DFT results

crystal  space group  system  theory  calculated band-gap energy [eV]  measured
Ba3HfSn2O9  No. 123  +1% [110] uniaxial strain, lateral dimensions fixed  HSE06@PBE  3.1  -
ScIn2Ga3N6  P31m  on the lattice of ScIn2Al3N6  PBE  1.7  -
SrCN2 (strontium cyanamide)  No. 166  -  PBEsol  0.0  -
MgSe (magnesium selenide)  No. 216  lattice parameters set to MgS values  HSE06@PBE  4.2  unstrained MgSe (zinc blende, F-43m): band gap 4.05 eV (300 K)
HfSn3S2Se6  No. 156  +1.6% (0001) biaxial strain  GW (G0W0 from PBEsol)  1.1  -
TiSe2 (titanium diselenide)  No. 194  under 2 GPa  r²SCAN  0.0  TiSe2 (1T, normal state (1x1x1), P-3m1) at ambient pressure: band gap 0.07 eV (300 K, earlier equilibrium experiments)
IrAgCuAl9  No. 99  +2.25% (001) biaxial strain  PBE  0.0  -
ordered Zr0.25Ti0.75O2  No. 21  +1.6% (010) biaxial strain  PBE  2.1  -
YAlGa2N4  No. 82  -  r²SCAN  2.5  -
PdNiCu2Sn4  No. 164  lattice parameters set to PdNiAu2Sn4 values  vdW-DF-C09  0.0  -
Co2Pd  No. 140  lattice parameters set to Co2Cu values  LDA  0.0  -
CaFCl  No. 129  +1.5% (001) biaxial strain  PBEsol0  7.8  -